First-principles data

r²SCAN predicts that GeS [No. 160] has a computed energy band gap of 0.2 eV. Experimentally, GeS (orthorhombic) has a band gap of 1.6 eV (indirect).

PBE predicts that CdNi2O4 [I41/amd] has a D(E) averaged from about 0.4 eV below to about 0.4 eV above EF of 0.467 states/eV per atom, a spin polarization P close to the Fermi level of 77.90 % and a largest on-site spin moment of 0.761 μB.

PET-MAD-S 1.6 (machine-learned potential) gives La-site Hf in rocksalt LaTe [No. 225] (1-in-16 replacement) an energy of substitution of 3.3 eV.

PBE+D3(BJ) predicts that S-site Cl (next to 3 Mo) in MoW3S2Se6 [No. 156] (1-in-6 replacement) (remark: doubtful) has a computed widest DOS gap near the Fermi level EF of 0.588 eV.

PBEsol gives a sheet of BiSb5Se6Te3 (remark: doubtful: it includes the strain energy of another functional's geometry) an alloy formation energy referenced to the corresponding Bi2Se2Te and Sb2Se2Te sheets of -0.443 meV/atom.

MACE-MPA-0+D3(BJ) (machine-learned potential) gives SiO2 [No. 182] an average volume per atom of 16 Å3/atom. As measured, SiO2 (P3221) has a volume of 12.56 Å³/atom (diffraction).

r²SCAN gives Al4Ga2P2Sb3As [No. 1] an E_f of -0.4 eV/atom.

PBEsol predicts that Al-site Ga in Al2Zn [No. 164] (biaxially strained by -3% in the (0001) plane ({111} in cubic notation), 12.5% replaced by gallium) has a D(E) averaged from about 0.4 eV below to about 0.4 eV above EF of 0.316 states/eV per atom.

PBEsol gives GeBiSbTe4 [No. 160] a computed energy band gap of 0.3 eV. In experiments on GeBiSbTe4 (trigonal, R-3m), the band gap is 0.2 eV.

PBEsol predicts that O-site P in Bi2O2Se [No. 139] (1-in-10 replacement) has a computed energy gap between occupied and unoccupied states of 0.000 eV and a computed widest DOS gap near the Fermi level EF of 0.203 eV.

PBEsol predicts that a neutral vacancy on the Cu sublattice in AlCuTi2 [No. 47] (simulation box of 32 atoms) has a D(E) averaged from about 0.4 eV below to about 0.4 eV above EF of 0.988 states/eV per atom.

PBEsol predicts that NbTaSc2O8 [No. 8] has an average electron effective mass of 1.02 m_0.

LDA gives a neutral Se antisite on the S site in ZnCdSSe [No. 156] (-1.5% biaxial strain in the (0001) plane of the ordered structure, 36-atom supercell) an average outward displacement of the defect's nearest neighbors of 0.088 Å and a max. displacement of host atoms of 0.089 Å.

PBEsol predicts that the (010) facet of Al2CuAg2 [No. 71] (t_film = 3.9 Å) has a D(E) averaged from about 0.2 eV below to about 0.2 eV above EF of 0.527 states/eV per atom.

PBEsol gives Y2Re4SiGeC2 [Amm2] a D(E) averaged from about 0.4 eV below to about 0.4 eV above EF of 0.511 states/eV per atom.

LAK gives Ce-site Ba in Ru4LaCe [No. 216] (1-in-4 replacement) a D(E) averaged from about 0.4 eV below to about 0.4 eV above EF of 1.202 states/eV per atom.